## LuWO4Cl [#2]
G0W0@r²SCAN results
minimum direct gap from r²SCAN-based G₀W₀: 6.45 eV
direct QP gap minus fundamental QP gap (G_0W_0 from r2SCAN): 0.16 eV

## alpha-Pt2Si(101)
DFT-r2SCAN results
work function φ: 4.96 eV
experimental value: Pt2Si (I4/mmm): work function 5.6 eV (approximate mid-value of reported values)

## Cu4Ge [#87]
DFT-r2SCAN results
ΔE_f: 0.02 eV per atom

## TcBTeO8 [#20]
r²SCAN+rVV10 results
ΔE_f: -1.38 eV per atom

## Ca5O4S [#166]
DFT-r2SCAN results
G-modulus: 69 GPa
E: 167 GPa

## Al2TiO5 [#10]
DFT-r2SCAN results
magnetic moment: 0.00 μ_B/atom

## Rh2ZrSn(100) [#139]
DFT-r2SCAN results
work function φ: 4.00 eV

## ThTcCoSi2 [#66]
DFT-r2SCAN results
G-modulus: 70 GPa
E: 181 GPa

## BiSnI5 [#12], H_i defect
the study of a defect (r²SCAN+rVV10, against HSE06's band edges) results
formation energy of the defect with the Fermi level at mid-gap, under growth conditions that favour it: 1.87 eV
ΔE_form(H_i, q = +1) at the VBM: 0.75 eV

## Sr9Lu3ScGa2O18 [P-3]
DFT-HSE06 results
computed band gap with SOC: 5.21 eV

## Ni4V9O27(100) [#1]
r²SCAN+U results
H adsorption energy at an anion site: -2.60 eV

## La3BiO6 [#206]
HSEsol results
computed band gap E_g: 3.41 eV

## BiZn2O3(OH)3 [#11]
r²SCAN+rVV10 results
average volume per atom: 10.2 Å³/atom

## La2TiRuO6 [#14]
DFT-r2SCAN results
ΔE_f: -3.06 eV per atom

## NaAlSi [#194]
DFT-r2SCAN results
computed band gap E_g: 0.65 eV
experimental value: NaAlSi (P4/nmm): band gap 0 eV (a metal, no gap)

## SbB3N3F3 [#1]
DFT-HSE06 results
computed band gap E_g: 4.31 eV

## cubic antiperovskite Ca3SnO
r²SCAN+rVV10 results
magnetic moment: 0.00 μ_B/atom

## SrZr4N6 [#10]
r²SCANh results
average volume per atom: 14.7 Å³/atom

## Bi3GaMo2O12 [P-4]
DFT-HSE06 results
computed band gap E_g: 3.59 eV

## ZrTiSn2O6 [R3]
DFT-r2SCAN results
computed band gap E_g: 1.71 eV

## LiBa24Sb6I29 [Cm]
DFT-r2SCAN results
D_calc: 4.12 g/cm³
E_hull (compound itself excluded from the hull): 35 meV/atom
cohesive energy: 3.55 eV per atom

## cubic BP
r²SCAN+rVV10 results
ΔE_f: -0.49 eV per atom
experimental value: formation enthalpy -27.6 kcal/mol (cubic, 298 K)

## LaIr3 [#194]
r²SCAN+rVV10 results
magnetic moment: 0.00 μ_B/atom

## Ga2SeS [R3m]
HSE06+D3 results
computed smallest valence-to-conduction band separation at the same k-point: 2.16 eV
computed band gap with SOC: 1.98 eV
D_calc: 4.66 g/cm³
E_hull (compound itself excluded from the hull): 11 meV/atom